1. Hf1 O3 Sr1 [Cmcm], scandium atom occupying a strontium lattice site (8-fold site), 1 out of 8: GGA-PBEsol (remark: doubtful: the moment doesn't fit the electron count, so bands are partly filled on this k-mesh) calculated largest E_g near the Fermi energy 3.811 eV, calculated energy of the lowest unoccupied state relative to the highest occupied state 0.000 eV; vs measured: undoped Hf1 O3 Sr1 (cubic perovskite, Pm-3m): band gap = 6.1 eV
2. Cr2 Mg1 O4 [I41/amd], platinum atom occupying a chromium lattice site, 1 out of 8: revTPSS calculated largest E_g near the Fermi energy 0.426 eV, calculated energy of the lowest unoccupied state relative to the highest occupied state 0.000 eV; vs measured: Cr2 Mg1 O4 (Fd-3m): optical gap = 1.95 eV (nanostructure, diffuse reflectance)
3. Ba2 Fe1 O6 Ta1 [Fm-3m], neutral iron-on-tantalum antisite, 40 atoms/cell: r2SCAN+rVV10 (remark: not the ground state) calculated largest E_g near the Fermi energy 0.543 eV, calculated energy of the lowest unoccupied state relative to the highest occupied state 0.543 eV
4. HfSnS4, sheet: TASK calculated largest E_g near the Fermi energy 1.927 eV, calculated energy of the lowest unoccupied state relative to the highest occupied state 1.927 eV
5. Al3 In1 P4 [Pc], neutral indium vacancy, 32 atoms/cell: HSE (remark: doubtful: the cell, or its vacuum, may be too small for this result) calculated largest E_g near the Fermi energy 1.472 eV, calculated energy of the lowest unoccupied state relative to the highest occupied state 0.998 eV, total spin magnetic moment of the cell 1 μ_B, largest single-site spin moment (m_max) 0.434 μ_B
6. Mn1 O2 Rb1 [P-1]: HISS (remark: not the ground state) calculated largest E_g near the Fermi energy 3.859 eV, calculated energy of the lowest unoccupied state relative to the highest occupied state 3.859 eV, largest single-site spin moment (m_max) 3.457 μ_B
7. B3 K1 O6 Zn1 [P-1], neutral oxygen vacancy (site 4 of 6), 44 atoms/cell: r2SCAN0 calculated largest E_g near the Fermi energy 6.142 eV, calculated energy of the lowest unoccupied state relative to the highest occupied state 6.142 eV
8. Nb2 Se9 [C2/c], neutral selenium vacancy (site 2 of 5), 44 atoms/cell: M08-HX calculated largest E_g near the Fermi energy 2.900 eV, calculated energy of the lowest unoccupied state relative to the highest occupied state 2.900 eV
9. Mg1 O7 Zn6 [Cm]: evGW0@PBEsol calculated largest E_g near the Fermi energy 2.609 eV, calculated energy of the lowest unoccupied state relative to the highest occupied state 2.609 eV
10. Cu1 O1 Rb1 [I4/mmm], zinc atom occupying a copper lattice site, 1 out of 12: HSE (remark: doubtful: the cells may be in different spin or electronic states, so their differences needn't come from the stated change) calculated largest E_g near the Fermi energy 2.171 eV
11. tetragonal SrTiO3, bismuth atom occupying a strontium lattice site, Bi doping level: 25%: HSE calculated largest E_g near the Fermi energy 3.747 eV, calculated energy of the lowest unoccupied state relative to the highest occupied state 0.000 eV; vs measured: undoped SrTiO3 (perovskite, I4/mcm): band gap = 3.22 eV (single crystal, 8 K, photoluminescence)
12. Al1 Ga7 S3 Se5 [P3m1]: HSE06+D3(BJ) calculated largest E_g near the Fermi energy 1.967 eV, calculated energy of the lowest unoccupied state relative to the highest occupied state 1.967 eV
13. Al1 Ba2 O6 Ta1 [R-3m]: HSE calculated largest E_g near the Fermi energy 4.855 eV, calculated energy of the lowest unoccupied state relative to the highest occupied state 4.855 eV
14. CN5H4Cl [Cc], tellurium atom occupying a chlorine lattice site, 1 out of 4: DSH (remark: doubtful) calculated largest E_g near the Fermi energy 3.253 eV
15. I2 S2 Ti1, isolated sheet: r²SCAN calculated largest E_g near the Fermi energy 1.045 eV, calculated energy of the lowest unoccupied state relative to the highest occupied state 1.045 eV
16. RbYTl2Cl6 [R3]: r²SCAN calculated largest E_g near the Fermi energy 4.892 eV, calculated energy of the lowest unoccupied state relative to the highest occupied state 4.892 eV
17. Ga2Al5P4As3 [R3m]: DD-r2SCANH calculated largest E_g near the Fermi energy 2.055 eV, calculated energy of the lowest unoccupied state relative to the highest occupied state 2.055 eV
18. Ca1 Sn1 Sr2 Te4 [P2/m], bismuth atom occupying a tin lattice site, 1 out of 4: r2SCAN+rVV10 calculated largest E_g near the Fermi energy 1.686 eV, calculated energy of the lowest unoccupied state relative to the highest occupied state 0.000 eV
19. Cd1 Na2 O4 Ti1 [I-4], lead atom occupying a sodium lattice site (site 2 of 2), Pb doping level: 10%: GGA-PBEsol calculated largest E_g near the Fermi energy 2.612 eV, calculated energy of the lowest unoccupied state relative to the highest occupied state 0.000 eV
20. CdHg3S4 [Pmn21], Bi substituting for Cd, 1 in 4: HSE calculated largest E_g near the Fermi energy 1.149 eV, calculated energy of the lowest unoccupied state relative to the highest occupied state 0.000 eV
21. rhombohedral ScCuO2, molybdenum atom occupying a scandium lattice site, 1 out of 7: r²SCAN calculated largest E_g near the Fermi energy 1.597 eV, calculated energy of the lowest unoccupied state relative to the highest occupied state 1.597 eV; vs measured: undoped ScCuO2 (3-layer polytype, R-3m): optical gap = 3.88 eV (powder, UV-vis absorption spectra)
22. β-InSe [P63/mmc], tantalum atom occupying a selenium lattice site, 1 out of 16: HSE calculated largest E_g near the Fermi energy 0.419 eV, calculated energy of the lowest unoccupied state relative to the highest occupied state 0.022 eV, total spin magnetic moment of the cell 1 μ_B, largest single-site spin moment (m_max) 0.419 μ_B; vs measured: undoped InSe (P63/mmc): band gap = 1.34 eV (single crystal, 17 K, optical absorption edge)
23. Al4 As1 Sb3 [I-42m]: DD-r2SCANH calculated largest E_g near the Fermi energy 1.825 eV, calculated energy of the lowest unoccupied state relative to the highest occupied state 1.825 eV
24. BiTaO4 [P-1], Co substituting for Ta (site 1 of 2), 1 in 4: B1WC calculated largest E_g near the Fermi energy 1.207 eV, calculated energy of the lowest unoccupied state relative to the highest occupied state 1.207 eV, total spin magnetic moment of the cell 2 μ_B, largest single-site spin moment (m_max) 0.902 μ_B; vs measured: undoped BiTaO4 (P-1): band gap = 2.77 eV (powder, UV-visible diffuse reflectance)